DFT results

Within r2SCAN+rVV10, Bi2Te3 in P-3m1 is found to have a volume of 35.7 Å^3/atom. Experiment gives Bi2Te3 (R-3m) a volume of 33.87 Å³/atom (diffraction).